Within MACE-MPA-0 (machine-learned potential), In1 O3 Ti1 (Pm$\bar{3}$m, #221) is found to have a K$_{0}$ of 215 GPa.
Within MACE-MPA-0 (machine-learned potential), C4 Hf1 Mo1 Ta2 (R3m, #160) is found to have a K$_{0}$ of 344 GPa.
C1 N3 Nb4 (Pm$\bar{3}$m, #221) (in the Hf$_{4}$CN$_{3}$ lattice) was studied in PET-OMat-S (machine-learned potential), where its K$_{0}$ equals 221 GPa.
TiSi2GeO8 (P-1) was studied in DFT (PBEsol), where its K$_{0}$ equals 258 GPa.
Within DFT (PBEsol), Mo2 N3 W1 (C2/m, #12) is found to have a K$_{0}$ of 392 GPa.
Co7 Si4 (P$\bar{6}$m2, #187) was studied in MACE-MPA-0 (machine-learned potential), where its K$_{0}$ equals 216 GPa.
Within PET-OMat-S (machine-learned potential), In1 N7 Sc3 Y3 (R3m, #160) is found to have a K$_{0}$ of 167 GPa.
Within SevenNet-l3i5 (machine-learned potential), Cd1 In2 Se2 Te2 (C2, #5) is found to have a K$_{0}$ of 22 GPa.
Mo3 O8 W1 (R$\bar{3}$, #148) was studied in MACE-MPA-0 (machine-learned potential), where its K$_{0}$ equals 234 GPa.
Within PET-MAD-S 1.6 (machine-learned potential), SrLa (P-6m2) is found to have a K$_{0}$ of 16 GPa.
zinc metagermanate ilmenite was studied in DFT (PBEsol), where its K$_{0}$ equals 185 GPa.
As3 In4 P1 (Amm2, #38) was studied in SevenNet-0 (machine-learned potential), where its K$_{0}$ equals 45 GPa.
As1 Hg1 N1 Si1 (P3m1, #156) (in the HgSiNP lattice) was studied in DFT (PBE), where its K$_{0}$ equals 113 GPa.
B2 ScCu (Pm-3m) was studied in optB88-vdW, where its K$_{0}$ equals 92 GPa.
fluorite-type Al$_{2}$Cu (Fm$\bar{3}$m, #225) was studied in PET-OMat-S (machine-learned potential), where its K$_{0}$ equals 95 GPa. In the lab, Al2Cu (I4/mcm) shows a bulk modulus of 117 GPa (powder, equation of state fit).
Within DFT (PBE), Ag2 K1 Nb1 S4 (I$\bar{4}$2m, #121) is found to have a K$_{0}$ of 32 GPa.